Simulation summary

Calculations on trigonal GaYBi2 [P3m1, No. 156] with MACE-MPA-0 (machine-learned potential) yield a formation energy of -0.08 eV per atom.
Calculations on hexagonal Ru6AgNi [P-6m2, No. 187] (constrained to the Co6AgNi lattice) with revTPSS yield a density of states within about 0.2 eV of the Fermi level of 1.188 states/eV per atom.
Calculations on trigonal HfTi2N3 [P-3m1, No. 164] ((11-20) in-plane biaxial strain of +1.6%) with r2SCAN+rVV10 yield a density of states within about 0.2 eV of the Fermi level of 0.357 states/eV per atom.
Calculations on monoclinic TaVO5 [P2_1/m, No. 11] (uniaxial [100] strain of +0.5%) with PBEsol yield an electron effective mass of 2.52 electron masses.
With PET-OMAD-S (machine-learned potential), we obtain for a sheet of NbMoS4 (+1% in-plane uniaxial strain perpendicular to the shortest lattice vector) an energy relative to the unstrained cell of 0.771 meV/atom and a uniaxial stress, positive in tension of 0.818 N/m.
With r²SCAN, we obtain for HfGeSi2O8 [Pmmm] (at 5 GPa) a volume of 9.3 Å³ per atom.
With vdW-DF, we obtain for orthorhombic BaPbZr2O6 [Pmm2, No. 25] (under uniaxial strain of +3% in the [001] direction, other dimensions fixed) an energy relative to the unstrained cell of 5.594 meV/atom and a uniaxial stress, positive in tension of 3.338 GPa.
With PBE, we obtain for a sheet of antimony telluride (strained +1% along both in-plane axes) a mean distance to the nearest neighbour of 3.062 Å, a height between the outermost atoms of 7.341 Å, a shortest distance from Sb to its first shell of neighbours of 3.027 Å and a longest distance from Sb to its first shell of neighbours of 3.202 Å.
With PBEsol, we obtain for cubic PtSe [Fm-3m, No. 225] (constrained to the PdSe lattice) a density of states within about 0.2 eV of the Fermi level of 0.506 states/eV per atom, a mean Fermi velocity of 11.17 10⁵ m/s, a shear modulus (Hill average) of 33.11 GPa, a Young's modulus (Hill average) of 92.91 GPa, an elastic constant C11 of 308.6 GPa and an elastic constant C12 of 85.90 GPa.
With HSE06, we obtain for a sheet of MgCdCl4 (+4% uniaxial strain in its plane, at right angles to a shortest lattice vector, other dimensions held) an electron affinity of 3.14 eV.
Calculations on a sheet of bismuth telluride (strained +2.25% along both in-plane axes) with LDA yield an energy relative to the unstrained cell of 7.747 meV/atom and a mean in-plane stress, positive in tension of 1.607 N/m.
With LDA, we obtain for half-Heusler TiPtSn [F-43m] a hole mass (harmonic mean over directions) of 0.740 m_e.
With PBEsol, we obtain for GaAl2F9 [P4/mmm] (-0.5% uniaxial strain along [110]) a volume of 12.7 Å³ per atom.
Calculations on trigonal Hf3S4Se2 [P-3m1, No. 164] with rev-vdW-DF2 (remark: doubtful: it includes the strain energy of another functional's geometry) yield a formation energy of -1.67 eV per atom.
Calculations on a sheet of WMoO6 (+3% biaxial strain in its plane) with HSE06 (remark: doubtful) yield an ionization energy of 8.89 eV.
With PBE, we obtain for rhombohedral Li4GaBSb2 [R-3m, No. 166] a density of states within about 0.4 eV of the Fermi level of 0.218 states/eV per atom.
Calculations on D022 VPd3 [I4/mmm] (-2.4% biaxial strain in the (001) plane) with MEAM (force field) yield a volume of 14.4 Å³ per atom. When unstrained VPd3 (I4/mmm) is measured, the volume is 14.34 Å³/atom (diffraction).
With MACE-MPA-0 (machine-learned potential), we obtain for rhombohedral ordered Sn0.1Si0.4Ge0.5 [R3m, No. 160] ((0001) in-plane biaxial strain of -2%) an energy relative to the unstrained cell of 8.156 meV/atom and a mean in-plane stress, positive in tension of -2.905 GPa.
With MS2, we obtain for tetragonal ordered Na0.5Li0.5CuSe [P4mm, No. 99] (remark: doubtful: it includes the strain energy of another functional's geometry) a formation energy of -0.61 eV per atom.
Calculations on orthorhombic ordered InSbSe1.5Te1.5 [Imm2, No. 44] (under uniaxial strain of -3% in the [001] direction, other dimensions fixed) with PET-MAD-S 1.6 (machine-learned potential) yield an energy relative to the unstrained cell of 5.270 meV/atom and a uniaxial stress, positive in tension of -2.081 GPa.
With HSE06, we obtain for trigonal ordered In0.5Al0.5As0.5P0.5 [P3m1, No. 156] a calculated smallest direct gap of 1.850 eV.
With PBEsol, we obtain for orthorhombic Pt10In2CS [Pmmm, No. 47] a density of states within about 0.4 eV of the Fermi level of 0.399 states/eV per atom.
With rev-vdW-DF2, we obtain for AlB2N3 [P3m1] (at 3 GPa) a volume of 8.0 Å³ per atom.
With EAM (force field), we obtain for cubic Ni7Pd [Fm-3m, No. 225] a longitudinal speed of sound in a polycrystal of 5.442 km/s, a transverse speed of sound in a polycrystal of 2.841 km/s and an elastic Debye temperature of 419.5 K.